{"compound": "HfSnS4", "space_group": "Imma, no. 74", "method": "DFT-PBE", "remark": "doubtful", "direction-averaged hole mass mh (harmonic mean) [mₑ]": 0.734}
{"compound": "Pb2SnTiO6(100)", "space_group": "I4/m, no. 87", "system": "8.5 Å film", "method": "SevenNet-l3i5 (machine-learned potential)", "surface energy σ [J/m2]": 0.76}
{"compound": "SrMgC2O6", "space_group": "Pmc2_1, no. 26", "method": "DFT-PBE", "volume [A^3/atom]": 11.7}
{"compound": "ordered Si0.5Ge0.5", "space_group": "I-4m2, no. 119", "system": "In on the Si site (next to 2 Ge and 2 Si), 1 in 15", "method": "DFT (r2SCAN)", "ΔE_sub [eV]": 0.97}
{"compound": "Nb4WCN4", "space_group": "P3m1", "system": "P substituting for N (site 2 of 4), 1 in 16", "method": "DFT-PBEsol", "ΔE_sub [eV]": 2.99}
{"compound": "ordered Hf0.5Zr0.5S2", "space_group": "C2/m, no. 12", "system": "two-dimensional (2D) nanosheet, 1 layer", "method": "PBE+D3(BJ)", "avg. NN distance rNN [Å]": 2.548, "thickness d from the bottommost to the topmost atom [Å]": 2.919, "a-axis lattice constant [Å]": 3.631, "unit cell dimension b [Å]": 6.286}
{"compound": "Fe2PtNi", "space_group": "Pmmm, no. 47", "method": "DFT-PBEsol", "net magnetization [Bohr magnetons per atom]": 1.58}
{"compound": "platinum dialuminide", "space_group": "I4/mcm, no. 140", "method": "DFT-PBEsol", "DOS within ~0.2 eV of EF [states/eV per atom]": 0.382}
{"compound": "m-zirconium dioxide(010)", "system": "7.9 Å film", "method": "HSE06@PBE", "computed bandgap energy [eV]": 3.58, "lab value": "bulk ZrO2 (P21/c): band gap = 5.5 eV"}
{"compound": "InAl2P2As(11-20)", "space_group": "P3m1, no. 156", "system": "10.0 Å film", "method": "PBEsol+D3", "valence band maximum below the vacuum level [eV]": 5.44}
{"compound": "ordered W0.75Mo0.25Si2(010)", "space_group": "Immm, no. 71", "system": "11.8 Å film", "method": "DFT-PBE", "E_vac − EF [eV]": 4.47}
{"compound": "Ta2TiC3", "space_group": "P-3m1", "method": "DFT-PBEsol", "a-axis lattice constant [Å]": 3.116, "c lattice constant [Å]": 7.600, "ρ_calc [g cm⁻³]": 11.58, "avg. NN distance rNN [Å]": 2.194, "shortest nearest-neighbor distance [Å]": 2.182}